DFT results

We ran LDA on a WC-type molybdenum mononitride(112̄0) slab (P6̄m2) (7.1 Å thick film) (remark: doubtful: it includes the strain energy of another functional's geometry) and found that its surface energy is 2.51 J/m2.
We ran RPBE+D3 on a GaInNSb(112̄0) slab (P3m1) (3.9 Å thick film) and found that its electron affinity is 3.08 eV.
When Fe substituting for Mn in CsRbMnF6 (F-43m) (1 in 4) is calculated with PBE0, the calculated gap between filled and empty levels is 4.425 eV, the net spin moment of the cell is 11 μB and the largest spin moment on one atom is 2.517 μB.
We ran PBEsol on a PdPt₄(100) slab (C2/m) (12.0 Å thick film) and found that its mean distance to the nearest neighbour is 2.683 Å, its distance between the film's outermost nuclei is 10.76 Å and its shortest distance between two atoms is 2.654 Å.
When a neutral Si vacancy in Lu2Si2O7 (C2/m) (33-atom cell, from the pure elements) is calculated with PBE, the formation energy is 15.54 eV.
When ordered Hf₀.₅Ti₀.₅Si (Pmn2₁) is calculated with PBEsol, the formation energy is -0.87 eV/atom.
When a V_{Se} (q = 0) center in a sheet of SSeW (36-atom supercell) is calculated with PBEsol (remark: doubtful), the ionization potential is 5.81 eV.
We ran PBEsol on the (001) surface of Ti₂C (dititanium carbide) (Fd3̄m) (6.5 Å thick film) and found that its calculated band gap is 0.00 eV.
We ran PBEsol on AuCl (aurous chloride) (I4₁/amd) and found that its lattice constant a is 6.851 Å, its lattice constant c is 8.429 Å, its density is 7.804 g/cm³, its mean distance to the nearest neighbour is 2.289 Å and its mean distance from Cl to its 2 nearest neighbours is 2.289 Å. Experimentally, it has a = 6.734, c = 8.674 Å (single crystal) and a density of 7.57 g/cm³.
We ran HSE06@PBE on a CsKTe₃(110) slab (Cmc2₁) (6.9 Å thick film) and found that its electron affinity is 2.95 eV.
We ran HSEsol on the (0001) surface of β-Si3N4 (P63/m) (4.4 Å film) and found that its calculated band gap is 2.43 eV. Experiment gives bulk Si3N4 (amorphous) a band gap of 5.0 eV (298 K).
When a CdSSeZn(112̄0) slab (R3m) (10.0 Å thick film) is calculated with Stillinger-Weber (force field), the surface energy is 0.85 J/m2.